scheelite-type O4PbW (I41/a, #88); DFT-PBEsol; mean electronic relative permittivity 5.117; long-wavelength refractive index (mean over directions) 2.262; birefringence (extraordinary less ordinary index) -0.074; vs measured: electronic permittivity = 4.3 (single crystal, in the basal plane, 293 K, infrared reflectivity oscillator fit), refractive index = 2.2 (stolzite, at 589 nm, natural mineral), size of the birefringence = 0.08 (stolzite, at 589 nm)
O4SiTi (Cmmm, #65); r2SCAN+D3(BJ)-ATM; mean electronic relative permittivity 5.147; long-wavelength refractive index (mean over directions) 2.269
Bi4S5Se (P21/m, #11); DFT-PBEsol (remark: doubtful); mean electronic relative permittivity 16.02; long-wavelength refractive index (mean over directions) 4.003
zinc-blende CSn (F-43m, #216); DFT-PBE (remark: doubtful); mean electronic relative permittivity 11.19; long-wavelength refractive index (mean over directions) 3.345
Ca4SbAsSe (P3m1); DFT-PBE (remark: doubtful); mean electronic relative permittivity 7.295
Cu3S2Se2Ta (Cmm2, #35); DFT-r2SCAN; mean electronic relative permittivity 6.221; long-wavelength refractive index (mean over directions) 2.494
anti-Ruddlesden-Popper OSb2Sr4; DFT-PBEsol (remark: doubtful); mean electronic relative permittivity 9.723; long-wavelength refractive index (mean over directions) 3.118
beta-quartz GeO2 (P6222, #180); DFT-PBEsol; mean electronic relative permittivity 2.776; long-wavelength refractive index (mean over directions) 1.666; birefringence (extraordinary less ordinary index) 0.011; vs measured: GeO2 (P42/mnm): electronic permittivity = 4.4 (along c); GeO2 (amorphous): refractive index = 1.607 (at 589 nm); GeO2 (hexagonal, P3121): size of the birefringence = 0.04
ScBi2AlO6 (R3); DFT (LDA); mean electronic relative permittivity 6.314; long-wavelength refractive index (mean over directions) 2.513; birefringence (extraordinary less ordinary index) -0.067
AlInN5Sc3 (R3m, #160); DFT-PBEsol (remark: doubtful); mean electronic relative permittivity 9.850; long-wavelength refractive index (mean over directions) 3.138
C2GaV (P63mc, #186); PW91 (remark: doubtful); mean electronic relative permittivity 19.53; long-wavelength refractive index (mean over directions) 4.420
As2NbO10Ta (P4mm, #99); DFT-PBE; mean electronic relative permittivity 4.329